With r2SCAN, we obtain for the (10-10) surface of CrRhAs in P-62m (11.1 Å film) (remark: not the ground state) a calculated band gap of 0.00 eV. Measurements on bulk CrRhAs (P-62m) find a band gap of 0 eV (a metal, no gap).
With r2SCAN+rVV10, we obtain for InHgTeI in No. 156 a calculated band gap of 1.14 eV.
Calculations on the Ti-Ni-Pd-Al compound Ti5Ni4Pd2Al in No. 44 with LDA yield a calculated band gap of 0.00 eV.
Calculations on Mn12SiGe3 in No. 221 with r2SCAN yield a calculated band gap of 0.00 eV.
With PBEsol+DMFT, we obtain for an atomically thin sheet of Pt2VS4Te2 in No. 12 (1-layer slab) a calculated band gap of 0.00 eV.
With PBEsol, we obtain for the Mn-Fe-Co compound Mn3Fe4Co in No. 25 (remark: doubtful) a calculated band gap of 0.00 eV.
Calculations on the (100) facet of Mg-Sc-Cu compound Mg2ScCu in No. 139 (11.1 Å slab) with HSE06 yield a calculated band gap of 0.00 eV.
Calculations on the (100) surface of MgZn4Se4Te in Imm2 (8.2 Å film) with HSE06 yield a calculated band gap of 2.57 eV.
Calculations on AlB2N2P in I-4m2 with PBEsol yield a calculated band gap of 0.84 eV.
With r2SCAN+D3(BJ)-ATM+SOC, we obtain for barium calcium germanide (BaCa3Ge2) in No. 26 a calculated band gap of 0.50 eV.
With EV93, we obtain for the (110) facet of Nb-W-Mo compound Nb2WMo8 in No. 12 (9.3 Å slab) a calculated band gap of 0.00 eV.
Calculations on ZrRh in Cmcm with LDA yield a calculated band gap of 0.00 eV. Measurements on ZrRh (phase not stated) find a band gap of 0 eV (a metal, no gap).
With HSE12s, we obtain for Mn2YPN(100) surface in No. 63 (3.6 Å slab) a calculated band gap of 0.00 eV.
With PBEsol+DMFT, we obtain for the (11-20) facet of yttrium iron germanide (YFeGe2) in No. 166 (8.0 Å slab) (remark: not the ground state) a calculated band gap of 0.00 eV.
Calculations on the (101) surface of Fe2Pt5Ni3 in P4/mmm (10.6 Å film) with HISS yield a calculated band gap of 0.00 eV.
Calculations on the (010) surface of CdHg2Zn2Te5 in R3m (8.9 Å film) with r2SCAN yield a calculated band gap of 1.49 eV.
Calculations on the (010) facet of Ti-V-Cr compound TiV4Cr in No. 12 (8.3 Å slab) with PBEsol yield a calculated band gap of 0.00 eV.
With HSE06, we obtain for the (010) facet of cesium palladium telluride (CsPdTe) in No. 12 (9.1 Å slab) a calculated band gap of 0.55 eV.
With HSE06, we obtain for Si11Ge in C2 a calculated band gap of 1.70 eV.
Calculations on hafnium sulfide (HfS2) in No. 227 with r2SCAN yield a calculated band gap of 0.95 eV. In the lab, HfS2 (P-3m1) shows a band gap of 1.96 eV (n-type).
Calculations on hexagonal BiK3(0001) surface in No. 194 (21.7 Å slab) with PBEsol yield a calculated band gap of 0.21 eV.
With HSE06, we obtain for the (110) facet of hafnium sulfide (HfS) in No. 109 (8.3 Å slab) a calculated band gap of 0.23 eV.
With HISS, we obtain for the (010) facet of lanthanum cobalt platinum germanide (La2CoPtGe4) in No. 38 (10.7 Å slab) a calculated band gap of 0.00 eV.
With PBEsol, we obtain for BaSiF6 in Fm-3m a calculated band gap of 7.11 eV.
Calculations on Ta8V in I4/mmm with HSE06 yield a calculated band gap of 0.00 eV.
Calculations on the (111) facet of yttrium indium nitride (Y6In2N) in No. 225 (5.5 Å slab) with r2SCAN yield a calculated band gap of 0.00 eV.
Calculations on aluminum antimonide (AlSb) in No. 136 with HSE06 yield a calculated band gap of 1.33 eV. In the lab, AlSb (sphalerite, F-43m) shows a band gap of 1.6 eV (298 K).
With HSE06, we obtain for the (101) facet of V-Cr-Zn compound V5Cr4Zn in No. 123 (8.6 Å slab) a calculated band gap of 0.00 eV.
With HSE12s, we obtain for the (100) facet of strontium ruthenium silicide (SrRuSi2) in No. 11 (9.0 Å slab) a calculated band gap of 0.00 eV.
Calculations on hafnium telluride (HfTe) in No. 129 with rev-vdW-DF2 yield a calculated band gap of 0.00 eV.
Calculations on cesium copper chromium telluride (Cs2Cu2CrTe4) in No. 12 with HSE06 yield a calculated band gap of 0.00 eV.
With LDA, we obtain for Ti9Zn3CN2 in P-3m1 a calculated band gap of 0.00 eV.